PBEsol gives the (0001) surface of Nb2Mn [P-3m1] (11.4 Å film) (remark: doubtful) a calculated VBM–CBM gap of 0.00 eV.

PBE+D3(BJ) predicts that a sheet of MoSeTe [No. 164] (thickness 1 layer) (remark: doubtful) has an electron band mass of 0.61 mₑ.

PET-OMat-S (machine-learned potential) predicts that an AlGaInN3(010) slab [No. 8] (8.1 Å thick layer) has a surface energy per unit area of 1.65 J m-2.

LAK gives bromine-site selenium (site 2 of 2) in CsBrF4 [No. 12] (site fraction 1/4) a total spin moment ms of the cell of 1 μ_B and a maximum local spin moment of 0.483 μ_B.

HSE06@PBE gives GeSi3O8 [No. 12] a calculated maximum bandgap in the neighbourhood of the Fermi energy of 5.920 eV and a calculated energy gap between occupied and unoccupied states of 5.920 eV.

PET-OMat-S (machine-learned potential) gives a neutral indium vacancy (next to 1 As and 3 Sb) in In2AsSb [No. 156] (pure-element reservoirs, 36-atom supercell) an energy of formation of 2.11 eV.

HSE06@PBE gives ferroelectric orthorhombic HfO2 a calculated minimum vertical band gap of 6.572 eV. In experiments on HfO2 (monoclinic, P21/c), the smallest direct gap is 5.61 eV (powder, 300 K, diffuse reflectance).

PET-OMAD-S (machine-learned potential) predicts that a SnGeO4(100) slab [No. 65] (9.8 Å thick layer) has a surface energy per unit area of 1.21 J m-2.

SCAN gives CdGeFe4O8 [F-43m] a density of electronic states g(E) within roughly 0.4 eV on either side of the Fermi level of 0.364 states/eV per atom, a spin polarization P close to the Fermi level of -98.23 % and a maximum local spin moment of 3.927 μ_B.

r2SCAN+D3(BJ)-ATM gives GaAlIn4N6 [No. 8] a bulk modulus B0 of 161 GPa.

LDA predicts that a Cu2GeSe3(010) slab [No. 9] (5.9 Å thick layer) has a WF of 5.36 eV.

PBE gives oxygen-site nitrogen (site 2 of 6) in ZnMgO2 [No. 156] (4.17% N doping) a total spin moment ms of the cell of 0.999 μ_B and a maximum local spin moment of 0.379 μ_B.

r2SCAN gives a HfSiC2(11-20) slab [No. 160] (9.8 Å thick layer) a calculated VBM–CBM gap of 1.02 eV.

HSE06 predicts that the (11-20) surface of RbLi2H3 [P-3m1] (5.0 Å film) (remark: doubtful: the cells may differ in a second way, such as a distortion that only some of them made, so their differences needn't come from the stated change) has a calculated VBM–CBM gap of 3.66 eV.

LDA gives fcc Pt a mean atomic volume of 14.7 Å³/atom. Measurements on it find a volume of 15.09 Å³/atom (diffraction).

PBE+D3(BJ) predicts that a SrIn3(0001) slab [No. 194] (10.0 Å thick layer) (remark: doubtful) has a density of electronic states g(E) within roughly 0.2 eV on either side of the Fermi level of 0.541 states/eV per atom.

PBEsol predicts that tellurium-site phosphorus (site 6 of 6) in As2SbTe3 [No. 156] (site fraction 1/18) has a calculated energy gap between occupied and unoccupied states of 0.000 eV.

PBE gives PtPd3Ge4 [No. 6] (remark: doubtful: it includes the strain energy of another functional's geometry) an energy relative to the composition-weighted average of PtGe and PdGe in their Pnma forms of -6.853 meV atom⁻¹.

LAK gives VHf3Si4Ge4 [No. 21] (remark: doubtful: it includes the strain energy of another functional's geometry) an E_form of -0.22 eV per atom.

HSE06 gives a (11-20) film of ScBC (around 7 Å in thickness) a calculated VBM–CBM gap of 0.00 eV.

PBE+D3(BJ) gives molybdenum-site iron (site 1 of 3) in Mo2S3Se [No. 187] (site fraction 1/12) a total spin moment ms of the cell of 2 μ_B and a maximum local spin moment of 1.320 μ_B.

PBEsol gives Bi2Ta3NbGe4Sb2 [I4mm] an E_form of -0.19 eV per atom.

PBE gives a Ti3HfN4(010) slab [No. 12] (4.6 Å thick layer) a mean NN distance of 2.058 Å, a z_max − z_min of the slab's atomic positions of 3.039 Å and a closest atom–atom distance of 2.021 Å.

r2SCAN+SOC gives a Ru2SrAs2(100) slab [No. 139] (8.3 Å thick layer) a WF of 4.01 eV.

vdW-DF-cx predicts that a sheet of α-MoTe2 (3-layer slab) has an electron band mass of 0.57 mₑ.

PBE predicts that the (111) surface of Na2O [Fm-3m] (16.0 Å film) has an EA of 1.02 eV.

r2SCAN predicts that Mn2BaSb2 [No. 139] has a cell length a of 4.423 Å and a c-axis length of 14.40 Å. When it is measured, a = 4.397, c = 14.33 Å (tetragonal ThCr2Si2-type, single crystal, 300 K, single-crystal XRD).

PBE gives a neutral Zn-on-V antisite in ZnV2O6 [C2] (36-atom cell) (remark: doubtful) a total spin moment ms of the cell of 1 μ_B.

AM05 gives the (010) surface of LiBO2 [P21/c] (6.6 Å film) an EA of 0.64 eV.

MACE-MPA-0 (machine-learned potential) gives the (11-20) surface of CdCuS2 [P3m1] (5.7 Å film) a surface energy per unit area of 0.28 J m-2.

r2SCAN gives a Ru2YSi2(100) slab [No. 139] (6.2 Å thick layer) (remark: doubtful: the average over energy may be far from the value at the Fermi level itself, and can even change the other way) a density of electronic states g(E) within roughly 0.2 eV on either side of the Fermi level of 0.636 states/eV per atom.

LDA predicts that a neutral niobium vacancy in NbTiO4 [No. 65] (pure-element reservoirs, 24-atom supercell) has an energy of formation of 5.65 eV.